First-principles data

Calculations on Ti2GaN [P63/mmc] with HSEsol yield a C33 of 332 GPa, a C44 of 139 GPa and a C66 of 138 GPa.
With HISS, we obtain for Na6Si3OS8 [P21/c] (at the r2SCAN geometry) a calculated minimum direct band gap of 5.26 eV.
Calculations on HoRh2 [Fd-3m] with DFT (LDA) yield a heat of formation of -0.77 eV atom⁻¹.
With r²SCAN0, we obtain for scheelite-type NaIO4 [I41/a] an electronic contribution to the dielectric constant of 2.73.
Calculations on xenotime YPO4 [I41/amd] with B3LYP yield a volume of 12.2 A^3/atom. When it is measured, the volume is 11.87 Å³/atom (diffraction).
With BLYP, we obtain for ZrS3 [P21/m] (remark: it relaxed far from the starting structure) a lattice parameter along the a axis of 5.323 angstrom, a lattice parameter b of 3.719 angstrom, a cell parameter along the c axis of 14.337 angstrom and a crystallographic angle β of 92.32 degrees. When ZrS3 (P21/m) is measured, a = 5.111, b = 3.618, c = 8.973 Å (powder XRD at room temperature, on the paper's own axes).
Calculations on BaTiSi3O9 [P-6c2] with r²SCAN+D3 yield a C33 of 226 GPa, a C44 of 59.3 GPa and a C66 of 64.0 GPa.
With DFT (LDA), we obtain for D022 TaPd3 [I4/mmm] a heat of formation of -0.54 eV atom⁻¹. In the lab, it shows a formation enthalpy of -0.3742 eV/atom (direct synthesis calorimetry at 1473 K).